When CdMnTe2 (Cm) is calculated with DFT-PBEsol, the energy of formation is -0.2 eV per atom.

We ran MACE-MPA-0 (machine-learned potential) on zinc chromite (ZnCr2O4) (Fd-3m) (+2.4% (001) biaxial strain) (remark: not the ground state) and found that its volume is 11 Å³ per atom. In experiments on unstrained ZnCr2O4 (Fd-3m), the volume is 10.32 Å³/atom (298 K, diffraction).

We ran DFT-PBE on a 2D slab of Zr3Se5S and found that its ionization potential is 5.7 eV.

When TaVTe8 (P422) (+2.4% (110) biaxial strain) is calculated with DFT-PBE, the lattice constant a is 6.621 Å, the lattice constant c is 7.072 Å, the density is 6.714 g/cm³, the mean distance to the nearest neighbour is 2.863 Å, the shortest distance from Te to its first shell of neighbours is 2.858 Å and the longest distance from Te to its first shell of neighbours is 3.240 Å.

We ran DFT (LDA) on RuCoGa2 (P4/mmm) and found that its density of states at the Fermi level is 0.498 states/eV per atom and its mean Fermi velocity is 4.100 10⁵ m/s.

When ScB5N6 (P-6m2) is calculated with PET-OMat-S (machine-learned potential) (remark: doubtful: it includes the strain energy of another functional's geometry), the energy of formation is -0.1 eV per atom.

We ran DFT-PBEsol on lonsdaleite germanium and found that its lattice constant a is 4.007 Å, its lattice constant c is 6.602 Å, its density is 5.254 g/cm³, its mean distance to the nearest neighbour is 2.458 Å, its shortest distance from Ge to its first shell of neighbours is 2.458 Å and its longest distance from Ge to its first shell of neighbours is 2.472 Å. In the lab, Ge (P63/mmc) shows a = 3.986, c = 6.577 Å (nanostructure, synchrotron X-ray diffraction). In the lab, Ge (diamond, Fd-3m) shows a density of 5.32 g/cm³ (298 K).

When a 2D slab of SnGeBi4Te8 (uniaxial ΔL/L_0 = +1.5% along the in-plane direction orthogonal to a shortest lattice vector) is calculated with HSE06@PBE, the computed band gap is 0.9 eV.

When Zn4TeSe2S (P-42m) is calculated with Stillinger-Weber (force field), the volume is 24 Å³ per atom.

We ran r²SCAN+rVV10 on L10-ordered GaMn (remark: not the ground state; doubtful: it relaxed to a cell whose proportions differ from the given one's by over 8%) and found that its energy of formation is -0.1 eV per atom.

When hcp Zn (P63/mmc) is calculated with LAK, the density of states within about 0.2 eV of the Fermi level is 0.212 states/eV per atom.

We ran WC on CuAl2-type chromium diantimonide (spin polarisation off) (remark: doubtful: it includes the strain energy of another functional's geometry) and found that its energy relative to the ferromagnetic start is 148.8 meV per Cr atom.

When MoReS3Te (P3m1) is calculated with DFT (LDA), the density of states within about 0.2 eV of the Fermi level is 0.354 states/eV per atom.

We ran HSE06@PBE on Zr3Si3N8 (P-6) and found that its computed smallest direct gap is 3.311 eV.

When NbSi (Cmmm) is calculated with DFT-PBE, the volume is 16 Å³ per atom.

When KFeCr2O8 (C2/m) (-1% biaxial strain in the (001) plane) is calculated with DFT-PBE, the net moment is 0.4 μB per atom.

When K2CoSi2O6 (C222_1) is calculated with PBE+U, the volume is 15 Å³ per atom.

We ran EAM (force field) on nickel monoaluminide (NiAl) (R-3m) (under biaxial strain of +1.6% in the (0001) plane, other dimensions fixed) (remark: without LO-TO splitting) and found that its top optical phonon is 360 cm⁻¹.

We ran RPBE on Ti3VSi8 (Amm2) (-2.4% biaxial strain in the (001) plane, other dimensions held) and found that its computed band gap is 0.0 eV.

When rhombohedral barium titanate (R3m) (+1.6% (10-10) biaxial strain) is calculated with DFT-HSE06, the computed smallest direct gap is 4.700 eV. Measurements on unstrained BaTiO3 (tetragonal, P4mm) find a smallest direct gap of 3.13 eV (single crystal, 298 K, from k^2 extrapolation, optical absorption edge).

When Mn2GaAl2Pb (P4mm) is calculated with PET-OMat-S (machine-learned potential), the elastic constant C44 is 33.01 GPa.

We ran DFT-r2SCAN on zinc metastannate (ZnSnO3) (R3c) (remark: without LO-TO splitting) and found that its top optical phonon is 700 cm⁻¹.

We ran DFT (LDA) on InAl2BAs4 (P3m1) and found that its computed band gap is 0.0 eV.

When CuAu3 (Pm-3m) is calculated with PET-OMat-S (machine-learned potential), the shear modulus (Hill average) is 23.52 GPa, the Young's modulus (Hill average) is 66.77 GPa, the elastic constant C11 is 157.6 GPa, the elastic constant C12 is 128.5 GPa, the elastic constant C44 is 32.41 GPa and the Poisson's ratio (Hill average) is 0.419.